crystal & space group & method & shear modulus [GPa] & Young's modulus [GPa] & Poisson ratio & density [g/cm³] & hydrostatic bulk modulus [GPa] & universal anisotropy index & experimental value \\
\hline
VRh2Pt & P4/mmm & r2SCAN & 153 & 385 & 0.26 & 13.5 & 266 & 0.32 & - \\
Bi₂Cu₂O₂TeS & P4mm & r2SCAN & 32.1 & 84.9 & 0.32 & 8.57 & 78.8 & 0.52 & - \\
magnesium fluoride & Imma & r2SCAN & 11.6 & 32.5 & 0.40 & 1.91 & 50.8 & 8.6 & MgF2 (P42/mnm): shear modulus = 54.7 GPa (298 K, ultrasonic pulse superposition), Young's modulus = 114.37 GPa (polycrystal, hot-pressed); MgF2 (rutile, P42/mnm): bulk modulus = 99.6 GPa (isothermal, ultrasonic); MgF2 (sellaite, P42/mnm): density = 3.18 g/cm³; MgF2 (tetragonal, P42/mnm): Poisson's ratio = 0.271 \\
MnSb2F8 & C2/m & r2SCAN+U+rVV10 & 14.2 & 37.9 & 0.34 & 4.65 & 37.0 & 14 & - \\
GdTa₇O₁₉ & P6̄c2 & r2SCAN & 53.1 & 147 & 0.38 & 8.60 & 202 & 4.4 & - \\
Ca5In2As6 & Pbam & r2SCAN+rVV10 & 34.3 & 84.8 & 0.23 & 4.49 & 53.1 & 0.17 & - \\
Ba4CaF10 & I4/m & r2SCAN & 26.3 & 69.6 & 0.32 & 4.68 & 64.8 & 0.02 & - \\
ScMg4In5 & P4/mmm & r2SCAN & 19.8 & 52.6 & 0.33 & 5.27 & 51.9 & 0.28 & - \\
Ti₃Ir₂CuGa₂Al & Amm2 & r2SCAN & 93.5 & 239 & 0.28 & 9.48 & 178 & 0.04 & - \\
Ag₂Ga₂Sn & C2/m & r2SCAN & 15.9 & 44.2 & 0.39 & 8.07 & 62.1 & 1.1 & - \\
AgNiCrF₆ & P3̄1c & r2SCAN+U & 18.6 & 50.4 & 0.36 & 4.52 & 52.6 & 0.99 & - \\
ZrNi₄Cu & F4̄3m & r2SCAN & 90.2 & 234 & 0.30 & 8.73 & 195 & 0.08 & - \\